[SevenNet-0 (machine-learned potential)] monoclinic Al8Cu3Rh (space group C2): enthalpy of formation = -0.35 eV per atom
[PET-MAD-S 1.6 (machine-learned potential)] tetragonal Cd2RbAsS (space group I-4m2): lowest Γ-point phonon frequency excluding acoustic modes (imaginary reported as negative) = 32.77 cm⁻¹
[DFT (LDA)] orthorhombic indium niobate (InNbO4) (space group Cmmm): mean atomic volume = 12.1 Å³/atom [experiment: InNbO4 (P2/c): volume 11.96 Å³/atom (diffraction)]
[DFT (PBE)] tetragonal CdTi (space group P4/nmm): enthalpy of formation = -0.06 eV per atom
[HSE06@PBE] orthorhombic PbZnNa2O4 (space group C222_1): computed smallest direct gap = 2.328 eV
[DFT (PBEsol)] rhombohedral Hg5Sb (space group R32): N(E) within ~0.2 eV of EF = 0.397 states/eV per atom
[PBE+D3] monoclinic Si2CO6 (space group C2): electron effective mass = 0.54 m_0
[GW (G0W0 from PBE)] hexagonal tungsten disulfide (WS2) (space group P6_3/mmc), uniaxially strained by -1% along [11-20]: computed VBM–CBM gap = 1.35 eV [experiment: WS2 (P63/mmc): band gap 1.3 eV (single crystal, p-type)]
[hybrid DFT (HSE06)] GaAlO3 (space group R3m), on the lattice of InAlO3: computed VBM–CBM gap = 3.22 eV [experiment: GaAlO3 (alloy, R-3c): band gap 6.45 eV (film, XPS energy-loss onset)]
[DFT (r2SCAN)] orthorhombic NiCo4Si10 (space group Immm), +1.6% (001) biaxial strain, out-of-plane dimension fixed: computed VBM–CBM gap = 0.00 eV
[DFT (r2SCAN)] orthorhombic NiPtRu2 (space group Cmmm), in the unit cell of Fe2PtNi: magnetization M = 0.05 μ_B/atom
[DFT (PBEsol)] tetragonal MoW7 (space group P-4m2), uniaxially strained by +2% along [110], zero transverse strain: E(ε) − E(0) = 9.275 meV/atom, uniaxial stress σ (positive in tension) = 9.191 GPa
[DFT (PBEsol)] weberite-type TaY3O7 (space group C222_1), biaxial ε∥ = +1.5%, (001) plane: longest Ta bond length in the first coordination shell = 2.044 Å, (001) out-of-plane strain = -1.024 %
[DFT (PBE)] PbRu3O8 (space group C2/m), -1% uniaxial strain along [001]: N(E) within ~0.4 eV of EF = 0.625 states/eV per atom, E(ε) − E(0) = 0.320 meV/atom, uniaxial stress σ (positive in tension) = -0.933 GPa
[DFT (LDA)] NaBaInP2 (space group P-4m2): enthalpy of formation = -0.23 eV per atom
[DFT (PBE)] rhombohedral HfVCN (space group R3m) (remark: doubtful: it includes the strain energy of another functional's geometry): enthalpy of formation = -1.13 eV per atom